* post-perovskite MgGeO3 (Cmcm): DFT-PBEsol hole eff. mass (directional harmonic avg.) 1.690 m_0
* rhombohedral CdAl4Sb4S (R3m): DFT-HSE06 heat of formation -0.39 eV/atom
* hexagonal ordered Cu5Al0.5In0.5 (P-62m), +1% biaxial strain in the (0001) plane: DFT-r2SCAN DOS within ~0.4 eV of E_F 0.273 states/eV per atom, ΔE vs. the undeformed cell 1.842 meV per atom, average in-plane stress (tensile positive) 2.733 GPa
* Li2Ga2SiS6 (Cc), on the lattice of Li2In2SiS6: DFT-HSE06 computed minimum direct energy gap 3.553 eV, Voigt–Reuss–Hill shear modulus 19.32 GPa, aggregate Young's modulus Y (VRH) 45.20 GPa, VRH Poisson's ratio 0.170, longitudinal acoustic velocity (polycrystalline average) 4.399 km/s, shear sound speed (polycrystalline) 2.774 km/s
* monoclinic Ge6Se5Te (C2/m), -1% biaxial strain in the (010) plane: MACE-MPA-0 (machine-learned potential) volume 23.5 A^3/atom
* triclinic C4H5N3O2 (P1): rVV10 volume 9.1 A^3/atom; vs experiment: volume 9.69 Å³/atom (105 K, diffraction)
* monoclinic CrPt5 (Pm), +2.4% uniaxial strain along [010], other dimensions held: HSE03 computed electronic band gap 0.00 eV
* C3H3IO2 (Cmce), at 1.5 GPa: r²SCAN+D3(BJ) electron effective mass 1.78 m_0
* monoclinic Sn2Cd3STe4 (C2/m): DFT-r2SCAN heat of formation -0.37 eV/atom
* SbFeO3 (R3c): DFT-HSE06 (remark: not the ground state) maximum local spin moment 4.222 Bohr magnetons
* mawsonite Cu6Fe2SnS8: DFT-PBEsol (remark: not the ground state) net magnetic moment μ 0.30 μB per atom
* CuIrAl10 (Pmmm), +4.5% shear strain between [010] and [001]: DFT-PBEsol DOS within ~0.4 eV of E_F 0.340 states/eV per atom, ΔE vs. the undeformed cell 2.935 meV per atom, tangential stress 1.406 GPa